Simulation summary

geikielite (magnesium titanium trioxide) in R-3, No. 148
functional: MS0
volume: 10.3 Å³ per atom
measured: volume 10.26 Å³/atom (diffraction)

intermetallic ZrAuIn2 in P4/mmm, No. 123
functional: SCAN
formation energy: -0.53 eV per atom